## Ti5RuAlC3 [R3m]
r²SCAN results
cell volume per atom: 12.6 Å³/atom

## Al$_{3}$N$_{2}$As [P3m1]
DFT-LDA results
cell volume per atom: 13.3 Å³/atom

## BaSnNb$_{2}$O$_{6}$ [P4/mmm], biaxial ε$_{∥}$ = -2%, (001) plane
GGA-PBEsol results
cell volume per atom: 12.9 Å³/atom

## Ca$_{3}$BiNbO$_{7}$ [I4mm]
GGA-PBE results
cell volume per atom: 17.3 Å³/atom

## Zr$_{2}$GeSiSe$_{8}$ [Pmmm]
MACE-MPA-0 (machine-learned potential) results
cell volume per atom: 25.2 Å³/atom

## BaSrHf2O6 [P4/mmm]
MACE-MPA-0 (machine-learned potential) results
cell volume per atom: 14.5 Å³/atom

## AgInOS [P3m1]
GGA-PBE results
cell volume per atom: 20.2 Å³/atom

## Ca$_{2}$SSe [P$\bar{6}$m2]
GGA-PBE results
cell volume per atom: 30.8 Å³/atom

## Na$_{2}$Cu$_{2}$SeTe [P4mm]
DFT-LDA results
cell volume per atom: 19.4 Å³/atom

## Zn$_{2}$SiGeN$_{4}$ [Pc], biaxial ε$_{∥}$ = +1%, (001) plane
MACE-MPA-0 (machine-learned potential) results
cell volume per atom: 11.4 Å³/atom

## chalcopyrite CuAlS2 [I-42d]
GGA-PBE results
cell volume per atom: 18.9 Å³/atom
measured: volume = 18.57 Å³/atom (diffraction)

## CsCl-type CsI, P = 2 GPa
SCAN results
cell volume per atom: 43.3 Å³/atom
measured: CsI (Pm-3m) at ambient pressure: volume = 47.62 Å³/atom (diffraction)